DFT results

With r2SCAN+rVV10, we obtain for NaFeSe$_2$ in I$\bar{4}$2d, #122 a max. atomic moment of 3.47 μ_B, a μ_0M_s of 0.00 T and an energy by which FM order is favored over the best competing order of -456 meV per magnetic atom.
With r²SCAN, we obtain for CuIrF$_6$ in P$\bar{1}$, #2 a max. atomic moment of 0.75 μ_B, a μ_0M_s of 0.24 T and an energy by which FM order is favored over the best competing order of 10 meV per magnetic atom.
Calculations on SrFe$_2$Ge$_2$ in I4/mmm, #139 with PBE yield a max. atomic moment of 1.74 μ_B, a μ_0M_s of 0.00 T, a magnitude of the spin polarisation of the Fermi-level density of states of 0.0 % and an energy by which FM order is favored over the best competing order of -36 meV per magnetic atom.
Calculations on Sr$_2$Fe$_2$O$_5$ in I4/mmm, #139 with r2SCAN+U yield a max. atomic moment of 3.60 μ_B, a μ_0M_s of 0.00 T and an energy by which FM order is favored over the best competing order of -310 meV per magnetic atom. Experimentally, Sr2Fe2O5 (Pnma) has an ordered moment of 4.5 μB (for Fe, 77 K).
Calculations on Lu$_2$CoTcO$_6$ in P2$_1$/m, #11 with r²SCAN yield a max. atomic moment of 2.45 μ_B, a μ_0M_s of 0.00 T and an energy by which FM order is favored over the best competing order of -64 meV per magnetic atom.
With r²SCAN, we obtain for Li6O3(O2)5 in Pm (remark: the magnetic order is undecided) a max. atomic moment of 0.49 μ_B, a μ_0M_s of 0.38 T, a magnitude of the spin polarisation of the Fermi-level density of states of 100 % and an energy by which FM order is favored over the best competing order of 1 meV per magnetic atom.
Calculations on cubic Laves phase YCo2 in Fd-3m with r²SCAN yield a max. atomic moment of 1.52 μ_B, a μ_0M_s of 0.51 T, a magnitude of the spin polarisation of the Fermi-level density of states of 72 % and an energy by which FM order is favored over the best competing order of 35.6 meV per magnetic atom. Measurements on YCo2 (amorphous) find a saturation moment per atom of 1.07 μB (per Co atom, extrapolated to 0 K).
With r2SCAN+rVV10, we obtain for K$_2$NaCuCl$_6$ in P2$_1$/c, #14 a max. atomic moment of 0.84 μ_B, a μ_0M_s of 0.00 T and an energy by which FM order is favored over the best competing order of -5.9 meV per magnetic atom.
With r2SCAN+U+rVV10, we obtain for MnSiTeO$_6$ in P312, #149 a max. atomic moment of 4.34 μ_B, a μ_0M_s of 0.00 T and an energy by which FM order is favored over the best competing order of -3 meV per magnetic atom.
Calculations on ZnCo$_2$InSe$_4$ in P$\bar{4}$2m, #111 with r²SCAN yield a max. atomic moment of 2.10 μ_B, a μ_0M_s of 0.00 T, a magnitude of the spin polarisation of the Fermi-level density of states of 0.0 % and an energy by which FM order is favored over the best competing order of -31 meV per magnetic atom.
With r2SCAN+U, we obtain for Co2WCl7 in P2/c a max. atomic moment of 2.68 μ_B, a μ_0M_s of 0.25 T and an energy by which FM order is favored over the best competing order of -101 meV per magnetic atom.
Calculations on Ra$_2$GdBiO$_6$ in P4/mmm, #123 with r²SCAN (remark: the magnetic order is undecided) yield a max. atomic moment of 6.72 μ_B, a μ_0M_s of 0.46 T, a magnitude of the spin polarisation of the Fermi-level density of states of 59 % and an energy by which FM order is favored over the best competing order of 0.0 meV per magnetic atom.
Calculations on CaFeGeO$_5$ in C2/c, #15 with r²SCAN yield a max. atomic moment of 3.02 μ_B, a μ_0M_s of 0.00 T and an energy by which FM order is favored over the best competing order of -33 meV per magnetic atom.
Calculations on La2CuFeO6 in R-3 with r2SCAN+U yield a max. atomic moment of 3.76 μ_B.
With r²SCAN, we obtain for Na$_2$CuInF$_7$ in Imma, #74 a max. atomic moment of 0.76 μ_B, a μ_0M_s of 0.00 T and an energy by which FM order is favored over the best competing order of -55 meV per magnetic atom.
Calculations on Mg$_2$Ru$_3$TaO$_{12}$ in I4$_1$md, #109 with r²SCAN yield a max. atomic moment of 1.41 μ_B and a μ_0M_s of 0.18 T.
With r2SCAN+U, we obtain for Sr$_2$FeTiO$_6$ in P4/mmm, #123 a max. atomic moment of 3.53 μ_B, a μ_0M_s of 0.00 T, a magnitude of the spin polarisation of the Fermi-level density of states of 0.0 % and an energy by which FM order is favored over the best competing order of -8 meV per magnetic atom.
Calculations on FeCo2Zn in Fm-3m with r²SCAN yield a max. atomic moment of 2.89 μ_B, a μ_0M_s of 1.42 T, a magnitude of the spin polarisation of the Fermi-level density of states of 65 % and an energy by which FM order is favored over the best competing order of 106 meV per magnetic atom.
Calculations on HfMn$_6$Ga$_2$Ge$_4$ in P6/mmm, #191 with r²SCAN yield a max. atomic moment of 2.45 μ_B, a μ_0M_s of 0.82 T, a magnitude of the spin polarisation of the Fermi-level density of states of 30 % and an energy by which FM order is favored over the best competing order of 25.3 meV per magnetic atom.
With r²SCAN, we obtain for Li$_2$Eu$_2$BiSb in P2$_1$/m, #11 a max. atomic moment of 6.92 μ_B, a μ_0M_s of 1.01 T, a magnitude of the spin polarisation of the Fermi-level density of states of 100 % and an energy by which FM order is favored over the best competing order of 3 meV per magnetic atom.
Calculations on orthorhombic FeGaO$_3$ with r²SCAN yield a max. atomic moment of 3.73 μ_B, a μ_0M_s of 0.00 T and an energy by which FM order is favored over the best competing order of -246 meV per magnetic atom. In the lab, it shows an ordered moment of 4.5 μB (for Fe, Fe2 site) and a saturation moment per atom of 0.09 μB (orthorhombic Pc2_1n, ceramic, 5 K, vibrating sample magnetometry).
With r2SCAN+U, we obtain for Ni$_2$Fe$_3$F$_{10}$ in C2/m, #12 a max. atomic moment of 3.45 μ_B, a μ_0M_s of 0.00 T and an energy by which FM order is favored over the best competing order of -16 meV per magnetic atom.
Calculations on CoTaF$_6$ in Fm$\bar{3}$m, #225 with r2SCAN+U yield a max. atomic moment of 1.95 μ_B, a μ_0M_s of 0.00 T and an energy by which FM order is favored over the best competing order of -1 meV per magnetic atom.
Calculations on VBrCl in P3m1, #156 with r2SCAN+rVV10 yield a max. atomic moment of 2.45 μ_B, a μ_0M_s of 0.00 T and an energy by which FM order is favored over the best competing order of -43 meV per magnetic atom.